{"formula": "rhombohedral Li₆SbBi", "sg": "#166", "case": "(0001) biaxial strain, ε∥ = +1%, ε⊥ = 0", "xc": "GGA-PBE", "me* [mₑ]": 0.33}
{"formula": "trigonal Al₃As₂Sb", "sg": "#156", "case": "(11-20) biaxial strain, ε∥ = -4.5%, ε⊥ = 0", "xc": "PBE0@PBE", "calculated minimum direct band gap [eV]": 2.154}
{"formula": "orthorhombic Al₃P₂As", "sg": "#25", "case": "+2.4% [001]/[100] shear strain", "xc": "PET-MAD-S 1.6 (machine-learned potential)", "lowest zone-center optical phonon frequency (negative if imaginary) [cm-1]": 76.82}
{"formula": "tetragonal V₄RuNi₂Ge₈", "sg": "#115", "xc": "GGA-PBE", "cell parameter a [Å]": 3.674, "unit-cell edge length c [Å]": 16.56}
{"formula": "cubic Pr₃Ni₃Pb₄", "sg": "#220", "xc": "GGA-PBE", "mean atomic volume [Å³ per atom]": 24.2}
{"formula": "NiNb2Se6", "sg": "P42/mnm", "xc": "GGA-PBE", "ΔHf [eV per atom]": -0.48}
{"formula": "rocksalt SrS", "sg": "#225", "xc": "SevenNet-0 (machine-learned potential)", "mean atomic volume [Å³ per atom]": 27.9, "measured": "volume 27.26 Å³/atom (diffraction)"}
{"formula": "orthorhombic BaSrTi₂O₆", "sg": "#38", "xc": "HSE", "calculated minimum direct band gap [eV]": 3.963, "measured": "BaSrTi2O6 (alloy, Pm-3m): smallest direct gap 3.96 eV (film, optical transmittance)"}
{"formula": "tetragonal GaN₅O₁₄", "sg": "#82", "xc": "MACE-MPA-0+D3(BJ) (machine-learned potential)", "remark": "without LO-TO splitting", "highest optical phonon frequency at Γ [cm-1]": 2485}
{"formula": "monoclinic SrNb₂C₂", "sg": "#10", "case": "under biaxial strain of -2% in the (010) plane", "xc": "BLYP", "mean atomic volume [Å³ per atom]": 18.0}
{"formula": "HfSeTe", "case": "ultrathin sheet, ε_biax = +4.8% in plane", "xc": "HSE03", "calculated minimum direct band gap [eV]": 1.408}
{"formula": "IrPtAl2", "sg": "P4/mmm", "case": "on the lattice of CoPtAl2", "xc": "GGA-PBEsol", "mean nearest-neighbour distance [Å]": 2.551, "average nearest-neighbor distance at the 8-coordinate Ir site [Å]": 2.548}
{"formula": "Hf2ZrNbO8", "sg": "Pmm2", "xc": "GGA-PBEsol", "mean atomic volume [Å³ per atom]": 10.8}
{"formula": "orthorhombic tridymite (SiO₂)", "sg": "#20", "xc": "PBE0@PBE", "calculated VBM–CBM gap [eV]": 8.10, "measured": "SiO2 (amorphous, fused silica): band gap 9.0 eV (298 K)"}
{"formula": "trigonal Zn₂SeTe", "sg": "#156", "xc": "PET-OMat-S+D3(BJ) (machine-learned potential)", "mean atomic volume [Å³ per atom]": 25.4}
{"formula": "monoclinic Si₅C₄Ge", "sg": "#8", "xc": "GGA-PBE", "D(E) averaged from about 0.2 eV below to about 0.2 eV above EF [states/eV per atom]": 0.097}
{"formula": "La3Ti3Al2C2", "sg": "P4mm", "xc": "PET-OMat-S (machine-learned potential)", "remark": "without LO-TO splitting", "highest optical phonon frequency at Γ [cm-1]": 647}
{"formula": "GaAlO3", "sg": "R32", "xc": "MACE-MPA-0 (machine-learned potential)", "mean atomic volume [Å³ per atom]": 9.4}
{"formula": "tetragonal BaCaZr₂O₆", "sg": "#123", "xc": "GGA-PBEsol", "remark": "doubtful: it includes the strain energy of another functional's geometry", "ΔHf [eV per atom]": -3.43}
{"formula": "hexagonal ZrMoS₄", "sg": "#187", "case": "under biaxial strain of -0.8% in the (0001) plane", "xc": "LDA", "calculated VBM–CBM gap [eV]": 0.00}
{"formula": "orthorhombic AuHg₃O₂", "sg": "#51", "xc": "PBE+D3", "calculated VBM–CBM gap [eV]": 0.00}
{"formula": "rhombohedral TaCr₃Si₄", "sg": "#146", "case": "[0001] axis strained uniaxially by +1%", "xc": "revPBE", "D(E) averaged from about 0.2 eV below to about 0.2 eV above EF [states/eV per atom]": 0.921, "strain energy [meV per atom]": 1.136, "uniaxial stress (tension positive) [GPa]": 2.615}
{"formula": "monoclinic MgGeC₂N₄", "sg": "#12", "xc": "PET-OMAD-S (machine-learned potential)", "ΔHf [eV per atom]": -0.21}
{"formula": "cubic NiSi₂", "sg": "#225", "case": "[001] axis strained uniaxially by -1.6%", "xc": "LDA (VWN)", "D(E) averaged from about 0.2 eV below to about 0.2 eV above EF [states/eV per atom]": 0.290, "average vF [10⁵ m/s]": 6.611}